First-principles data

[PBEsol] alpha-Li2O, biaxially strained by +1.2% in the (111) plane: E(ε) − E(0) = 0.922 meV atom⁻¹, average in-plane normal stress (+ tensile, − compressive) = 2.072 GPa
[PBEsol] vacancy-ordered double perovskite SnRb2Cl6 (space group Fm-3m): lowest zone-centre optic mode frequency (negative when imaginary) = 18.87 cm-1
[PBEsol] InScN2 (space group R3m), biaxially strained by +0.8% in the (0001) plane: volume per atom = 15.0 Å³/atom
[PBEsol] Ta (space group Im-3m), +0.5% biaxial strain in the (001) plane: e-ph resistivity at 300 K (I ∥ ab) = 12.78 micro-ohm cm, phonon resistivity ρph parallel to c at T = 300 K = 12.47 micro-ohm cm, e-ph coupling constant = 0.948, electron mean free path at 300 K = 3.652 nm [observed: unstrained Ta (Im-3m): resistivity = 12.5 μΩ cm, resistivity = 13.5 μΩ cm (bulk), electron–phonon coupling constant = 0.78 (inversion of superconducting tunnelling spectra)]
[PBEsol] In2Au (space group Fm-3m): N(E) within ~0.2 eV of EF = 0.342 states/eV per atom, mean Fermi speed = 11.61 10⁵ m/s, Voigt–Reuss–Hill shear modulus = 21.39 GPa, Young's modulus (Voigt–Reuss–Hill average) = 58.13 GPa, elastic stiffness c11 = 92.68 GPa, elastic stiffness c12 = 56.41 GPa
[PBE] rock-salt ScN (space group Fm-3m): N(E) within ~0.2 eV of EF = 0.019 states/eV per atom
[PW91] ZnMgO2 (space group P-4m2), +1.6% biaxial (100) strain at constant perpendicular cell length: hole effective mass (harmonic mean over directions) = 0.762 m0, E(ε) − E(0) = 4.968 meV atom⁻¹, average in-plane normal stress (+ tensile, − compressive) = 3.822 GPa
[EAM (force field)] Cu2MoTi (space group P4mm) (remark: doubtful: it relaxed to a cell whose proportions differ from the given one's by over 8%): lowest zone-centre optic mode frequency (negative when imaginary) = 148.1 cm-1
[PBEsol] MgZnSe2 (space group R-3m): lattice parameter a = 3.793 Å, c = 18.59 Å, mass density = 5.326 g/cm^3, average distance from each atom to its closest neighbor = 2.664 Å
[PBEsol] K2Sb2Al2O7 (space group P-3m1) (remark: without LO-TO splitting): highest optical phonon frequency at Γ = 987 cm-1
[HSE06@PBE] K2Se (space group Fm-3m), fixed K2Te cell: calculated bandgap energy = 2.57 eV
[PBEsol] In3BN4 (space group P-43m): bulk modulus B0 = 172 GPa